Computed values

Pd3Sn2Bi2 (Cm, No. 8), under 9 GPa pressure by LDA => volume per atom 19.9 Å^3/atom
Sn2Ge5Te7 (C2/m, No. 12) by PBEsol => mean distance between the tellurium site and the 6 closest atoms 3.005 Å
ordered Sn0.25Si0.25Ge0.5 (P3m1, No. 156), -2.4% uniaxial strain parallel to [11-20] by PET-MAD-S 1.6+D3(BJ) (machine-learned potential) => min. optical phonon freq. at Γ (imag. as negative) 41.36 cm⁻¹
GaAlNP (Pmc21), +1.5% biaxial strain in the (001) plane, other dimensions held by HSE06@PBE => calculated Eg 0.91 eV
YScTa2O8 (P2, No. 3) by SevenNet-l3i5+D3(BJ) (machine-learned potential) => Hill-averaged shear modulus GH 52.52 GPa, aggregate Young's modulus Y (VRH) 139.2 GPa, isotropic Poisson ratio (VRH) 0.325, longitudinal sound speed in the polycrystalline material 5.372 km/s, isotropic aggregate VS 2.737 km/s, θD from elastic constants 395.4 K
TaPO (P21/c) by r2SCAN => formation energy -1.53 eV per atom
ordered AlP0.5As0.5 (R3m, No. 160) by mBJ => conduction-band effective mass 0.37 m_e
FeS2 (Pnnm, No. 58), cell parameters taken from FeSe2 by MS2 => conduction-band effective mass 0.95 m_e
SiO2 (Ima2, No. 46), (001) plane strained biaxially by -1.2% by PET-MAD-S 1.6+D3(BJ) (machine-learned potential) => E(ε) − E(0) 1.920 meV per atom, mean biaxial stress (tension positive) -1.454 GPa
ordered BaZr0.5Ti0.5O3 (P4/mmm, No. 123), under 12 GPa pressure by PBEsol => (V − V0)/V0 -5.949 %
B2 CoAl (Pm-3m, No. 221) by r2SCAN (remark: without LO-TO splitting) => highest-frequency Γ mode without LO–TO splitting 351 cm⁻¹
TaNb2SbO10 (P4mm) by PBEsol => lattice parameter a 5.266 Å, unit-cell edge length c 9.426 Å, ρ_calc 4.120 g/cm³, average nearest-neighbor distance 1.901 Å
ordered In0.5Al0.5Sb (P3m1, No. 156) by PBEsol => bulk modulus 48 GPa
Nb2O5 (Cmmm) by WC => volume per atom 13.8 Å^3/atom; vs lab value: Nb2O5 (C2/c): volume 11.91 Å³/atom (diffraction)
CdSn3O4 (P4mm, No. 99) by LDA => calculated Eg 0.43 eV
Al3AsSb2 (Imm2, No. 44), (001) plane strained biaxially by +0.8% by LDA => volume per atom 26.7 Å^3/atom
W3Ag (P2/m) by MACE-MPA-0 (machine-learned potential) => volume per atom 16.1 Å^3/atom
In3Na5O4 (Pmm2, No. 25) by PBE => formation energy -1.02 eV per atom
Ta2NbC3 (Ima2, No. 46), cell parameters taken from Ta2NbN3 by BLYP => average DOS within approximately ±0.4 eV of the Fermi level 0.559 states/eV per atom
PdSi (Pm-3m, No. 221) by LDA => average DOS within approximately ±0.2 eV of the Fermi level 0.333 states/eV per atom
Hf2Mo5N7 (C2/m, No. 12) by r2SCAN+SOC => average DOS within approximately ±0.4 eV of the Fermi level 0.456 states/eV per atom
Sn5CdO6 (P4mm, No. 99), under 4 GPa pressure by r2SCAN+D3(BJ) => volume per atom 15.6 Å^3/atom
wurtzite BN, +1% uniaxial strain parallel to [0001] by PBE => E(ε) − E(0) 1.819 meV per atom, applied uniaxial stress (σ > 0 for tension) 9.622 GPa
YbC6 (P63/mmc, No. 194), (0001) plane strained biaxially by -2.25% by PBE+D4 => volume per atom 9.7 Å^3/atom
ordered Cd0.5Hg0.5Te (P-6m2, No. 187), P-6m2 starting geometry by PBE => volume per atom 36.1 Å^3/atom
L21 Cu2CoSn, under 8 GPa pressure by r2SCAN (remark: doubtful: the run may have ended in a false, metastable or unconverged electronic or spin state) => magnetization M 0.35 Bohr magnetons per atom
GeScSbSe2Te2 (I-4m2) by r2SCAN (remark: doubtful) => average DOS within approximately ±0.2 eV of the Fermi level 0.103 states/eV per atom
In3AlGa2P6 (P31m, No. 157) by PBE+D4 => conduction-band effective mass 0.12 m_e
Ga4PAs3 (R3m), on the lattice of In4PAs3 by HSE06 => calculated Eg 0.00 eV; vs lab value: Ga4PAs3 (alloy, F-43m): band gap 1.72 eV (film, photoluminescence)
LiSrLaHf3O9 (P3m1, No. 156) by PBEsol (remark: doubtful: it includes the strain energy of another functional's geometry) => formation energy -3.42 eV per atom
zincblende GaSb (F-43m, No. 216), -1.6% uniaxial strain parallel to [001] by PBEsol => ρ_calc 5.603 g/cm³, average nearest-neighbor distance 2.642 Å, min. Ga–1NN distance 2.642 Å, maximum first-shell bond length around gallium 2.642 Å, average Poisson strain 0.532 %; vs lab value: unstrained GaSb (zinc blende, F-43m): density 5.65 g/cm³
NbO2 (I41/amd), +3% biaxial strain in the (001) plane, other dimensions held by r2SCAN => average DOS within approximately ±0.2 eV of the Fermi level 0.303 states/eV per atom